Calculated properties

1. Ba6BiP3(100) in Pmn21, No. 31: r2SCAN+rVV10 (remark: may be polar) γ_surf 0.60 J m-2
2. IrSc2 in Fd-3m, No. 227: DFT-r2SCAN average volume per atom 19.2 Å³ per atom
3. Sr4Se3S in R-3m: DFT-r2SCAN ΔEf -2.39 eV atom⁻¹
4. HgMg2S4Zn in I-42m, No. 121: r2SCAN+rVV10 ρ 4.12 g/cm³, energy relative to competing phases 46 meV per atom, E_coh 3.40 eV atom⁻¹
5. CuInMgTe3 in Cm, No. 8: derived from AMSET without the carriers' screening of phonons (r2SCAN's bands fitted to HSE06's, with spin-orbit coupling), and from the phonons' Boltzmann equation (r2SCAN) dimensionless figure of merit at 600 K, optimized over hole concentration, with the phonon thermal conductivity scaled from 300 K 0.284
6. Cu2GeS3TeZn in Cm, No. 8: r2SCAN's bands fitted to HSE06's (with spin-orbit coupling) electronic band gap used (HSE06 hybrid functional, spin-orbit effects included) 1.15 eV
7. LaMgO6RuSr in P21, No. 4: DFT-HSE06 calculated direct band gap 2.59 eV, bandgap calculated with spin–orbit coupling (SOC) 2.49 eV
8. aluminum monoxycarbide (Al2CO) in R-3m, No. 166: DFT-r2SCAN bulk elastic modulus 204 GPa
9. GaHo3O6 in Cmc21, No. 36: DFT-HSE06 (remark: 4f levels left out) calculated direct band gap 5.47 eV
10. Fe2Mn in Cmcm, No. 63: DFT-r2SCAN (remark: the magnetic order is undecided) net spin moment 3.12 μB per atom
11. moncheite (platinum ditelluride): optB86b-vdW average volume per atom 25.0 Å³ per atom; vs measured: volume = 24.43 Å³/atom (diffraction)
12. Ga2InN3 in Cmc21, No. 36: r2SCAN with independent particles and G0W0's gap, at long wavelengths independent-particle birefringence Δn in the long-wavelength limit 0.018, n(0) (IPA) 2.33
13. tetragonal zinc diphosphide: DFT-r2SCAN ΔEf -0.33 eV atom⁻¹; vs measured: formation enthalpy = -101.7 kJ/mol (tetragonal, 298 K)
14. Sr2BeO3 in Cmce: DFT-HSE06 calculated E_gap 5.50 eV
15. O6Pb2Pt(101) in Pnnm, No. 58: DFT-r2SCAN γ_surf 1.16 J m-2
16. MoO4Sc in Pbcn, No. 60: r2SCAN, with HSE06's ε∞ maximum zone-center phonon frequency with LO-TO splitting 807 cm⁻¹